Simulation summary

crystal & space group & case & experimental value & method & remark & result \\
\hline
BaSrNb2O6 & P4/mmm & - & - & SevenNet-l3i5 (machine-learned potential) & - & K_0 168 GPa \\
Pb2ZrNbO6 & R3m & - & - & revPBE & - & DOS near E_F (about ±0.2 eV) 0.337 states/eV per atom \\
Al3AsPSb & P3m1 & under +0.75% shear between [0001] and [11-20] & - & DFT (r2SCAN) & - & calculated bandgap 0.8 eV \\
BaCd2P2 & P-3m1 & biaxial ε_∥ = -0.5%, (11-20) plane & - & PET-OMAD-S+D3(BJ) (machine-learned potential) & - & cell volume per atom 24 Å³/atom \\
Pb2SeSnTe2 & P-3m1 & - & - & hybrid DFT (HSE06) & - & calculated bandgap 0.7 eV \\
ordered GeS0.5Se0.5 & - & two-dimensional (2D) nanosheet, uniaxial Δa/a_0 = +1%, with a the shortest lattice vector & - & DFT-LDA & - & VBM depth below vacuum 4.6 eV \\
EuMg2Pd9 & R-3m & - & - & PBE+U & - & lattice parameter along the a axis 5.337 Å; c 26.31 Å \\
BaGeO6SrZr & F-43m & - & - & MACE-MPA-0 (machine-learned potential) & without LO-TO splitting & maximum zone-center phonon frequency (no LO-TO splitting) 719 cm⁻¹ \\
α-Ga4GeO8 & C2/m & at 6 GPa & Ga4GeO8 (C2/m) at ambient pressure: volume = 10.84 Å³/atom (diffraction) & GFN1-xTB (tight binding) & - & cell volume per atom 11 Å³/atom \\
ordered Si0.5Ge0.5 & P-3m1 & biaxial ε_∥ = +1.2%, (0001) plane & - & Tersoff (force field) & - & cell volume per atom 22 Å³/atom \\
Ba2O9PbZr3 & P4/mmm & P = 10 GPa & - & DFT (PBEsol) & - & lattice parameter along the a axis 4.094 Å; c 12.28 Å; crystallographic density D_x 7.259 g/cc; ⟨d_NN⟩ 2.213 Å; shortest Zr nearest-neighbour distance 2.025 Å; largest Zr–ligand distance in the first coordination shell 2.058 Å \\
CoNiRuSi6 & I4mm & P = 4.5 GPa & - & DFT (r2SCAN) & - & cell volume per atom 13 Å³/atom \\
Co2Fe3Ni & P-3m1 & - & - & EAM (force field) & - & elastic stiffness constant C44 52.90 GPa; Poisson's ratio (Hill) 0.342; aggregate compressional wave velocity V_P 5.438 km s⁻¹; polycrystalline transverse sound velocity 2.665 km s⁻¹; Debye temperature from elastic constants 395.7 K \\
Co4MoNi2Ta & Amm2 & biaxial ε_∥ = -0.8%, (010) plane & - & DFT-LDA & - & cell volume per atom 11 Å³/atom \\
Co2O14Pb3Si4 & C2 & - & - & DFT (r2SCAN) & - & magnetic moment 0.3 Bohr magnetons per atom \\
Hf2O8TiZr & P2 & - & - & DFT (PBE) & - & cell volume per atom 14 Å³/atom \\